Li3CuO3 in P42/mnm was studied in HSE06, where its computed E_gap equals 2.9 eV. As measured, Li3CuO3 (phase not stated) has a band gap of 0.88 eV (298 K, n-type). Tb₅TlTe₄ in I4/m was studied in r²SCAN (remark: 4f levels left out), where its computed E_gap equals 0.0 eV. AlCrO3 in R-3 was studied in HSE06, where its computed E_gap equals 5.3 eV. Bi₃Ca₅O in I4/mcm was studied in HSE06 with spin-orbit coupling, where its computed E_gap equals 0.0 eV. chalcopyrite CdSiAs₂ was studied in rev-vdW-DF2, where its computed E_gap equals 0.4 eV. Measurements on it find a band gap of 1.55 eV (chalcopyrite, at Γ). CuTa₂₆ in Im3̄m (spin-unpolarized) was studied in r²SCAN, where its computed E_gap equals 0.0 eV. Within DD-RSH-CAM with spin-orbit coupling, BeGeN₂ in Pca2₁ is found to have a computed E_gap of 4.9 eV. Measurements on BeGeN2 (Pmc21) find a band gap of 4.9 eV (powder, diffuse reflectance). Within an optimally tuned hybrid with spin-orbit coupling, Rb3W2N5 in I41 is found to have a computed E_gap of 3.4 eV. Nb₆TlTe₈ in P3̄ was studied in r²SCAN+rVV10, where its computed E_gap equals 0.0 eV. Within HSE06, Zr4CuC2N in R-3m is found to have a computed E_gap of 0.0 eV. GeSi₂Se₆ in Ibam was studied in G0W0 with spin-orbit coupling, where its computed E_gap equals 3.0 eV. Within GW (G0W0 from r²SCAN), BiAsTe₃ in P2₁/m (start: r²SCAN) is found to have a computed E_gap of 0.9 eV. Within r²SCAN, beta-MoMgO₄ is found to have a computed E_gap of 4.1 eV. Experiment gives it a band gap of 4.97 eV (single crystal, optical absorption edge). Within r²SCAN+rVV10, CdI2-type MgI2 in P-3m1 is found to have a computed E_gap of 4.1 eV. K2Zn3SnP4 in Cm was studied in HSE06, where its computed E_gap equals 0.9 eV. RhH₂ in Fm3̄m was studied in r²SCAN, where its computed E_gap equals 0.0 eV. Al₁₀MgO₁₆ in R3m was studied in evGW0, where its computed E_gap equals 8.5 eV. Within HSE06+D3, chalcopyrite ZnGeP₂ is found to have a computed E_gap of 1.9 eV. Experimentally, ZnGeP2 (I-42d) has a band gap of 2.0 eV (single crystal, absorption edge and electroreflectance). AgYSe₂ in P2₁2₁2₁ was studied in HSE06, where its computed E_gap equals 2.0 eV. Al₂GaMn₃ in Cmmm was studied in r²SCAN, where its computed E_gap equals 0.0 eV. In₆Sr₂BaO₁₂ in P6̄ was studied in HSE06, where its computed E_gap equals 3.5 eV. Within DD-r²SCANH with spin-orbit coupling, ordered Mg₀.₈Zn₀.₂Se in R3m is found to have a computed E_gap of 3.7 eV. TmSbO₄ in P1̄ was studied in HSE06 (remark: 4f levels left out), where its computed E_gap equals 4.3 eV. Within an optimally tuned hybrid with spin-orbit coupling, Ta₃YO₉ in P2₁/m is found to have a computed E_gap of 5.3 eV. ULu₂O₆ in P2/c was studied in an optimally tuned hybrid with spin-orbit coupling, where its computed E_gap equals 3.0 eV. RuRbS₂ in C2/c was studied in r²SCAN, where its computed E_gap equals 0.2 eV. Within G0W0 with spin-orbit coupling, ordered CsSe₀.₅S₀.₅ in Imm2 is found to have a computed E_gap of 3.8 eV. Ti₆SiC₄ in P6₃/mmc was studied in r²SCAN, where its computed E_gap equals 0.0 eV. Within r²SCAN, Mn₂La₂Ge₂N in C2/m is found to have a computed E_gap of 0.0 eV. NbTi₇Al₁₆O₄₀ in Fmm2 was studied in r²SCANh, where its computed E_gap equals 0.8 eV. Within r²SCAN, AlNaSiO₄ in P2₁3 is found to have a computed E_gap of 5.2 eV. Within HSE06, K16Na16HfO3(TeO3)15 in P3 is found to have a computed E_gap of 4.1 eV.